Compound, Space group, Case, Theory, Result, measured
CsNbO3, Amm2, -, PBE, atomic volume 19 Å³/atom, CsNbO3 (P21/c): volume 18.67 Å³/atom (diffraction)
Li2SnMoO6, #148, ε_biax = -4.5% in the (0001) plane, LDA, strain-induced change in total energy 33.81 meV per atom; mean in-plane stress σ∥ (positive = tensile) -12.08 GPa, -